- Mo2CSi (P-6m2): GGA-PBEsol V/N 12 Å3/atom
- trigonal Zn2STe (#156), +1% biaxial strain in the (0001) plane: GGA-PBEsol c33 115.8 GPa, c44 22.06 GPa, E_strained − E_unstrained 1.200 meV atom⁻¹, average in-plane stress (tensile positive) 1.140 GPa, Poisson's ratio (Voigt–Reuss–Hill average) 0.300, longitudinal sound speed in the polycrystalline material 4.255 km/s
- tetragonal IrZr2 (#140): LDA E_form -0.7 eV per atom
- rhombohedral AlBP2 (#160), -1% biaxial strain in the (11-20) plane: MACE-MPA-0 (machine-learned potential) E_strained − E_unstrained 1.719 meV atom⁻¹, average in-plane stress (tensile positive) -1.702 GPa
- γ-TiAl (P4/mmm), at 20 GPa: r²SCAN lowest Γ-point phonon frequency excluding acoustic modes (imaginary reported as negative) 327.7 cm⁻¹, phonon resistivity ρ_ph perpendicular to c at T = 300 K 11.40 μΩ cm, phonon-limited resistivity along the c axis at 300 K 20.54 μΩ cm, electron-phonon coupling constant λ 0.385, conduction-electron mean free path at 300 K 7.114 nm [measured: TiAl (phase not stated) at ambient pressure: resistivity 48.5 μΩ cm (fused sample)]
- NbAs (P63/mmc): r²SCAN incompressibility 156 GPa [measured: NbAs (tetragonal, I41md): bulk modulus 179.6 GPa (powder, 300 K, high-pressure XRD)]
- wurtzite ZnS (#186), +0.75% biaxial strain in the (0001) plane: LDA V/N 19 Å3/atom [measured: unstrained ZnS (P63mc): volume 19.81 Å³/atom (diffraction)]
- rhombohedral GeSiC2 (#160), -3.6% biaxial strain in the (11-20) plane: GFN1-xTB (tight binding) calculated band gap 0.6 eV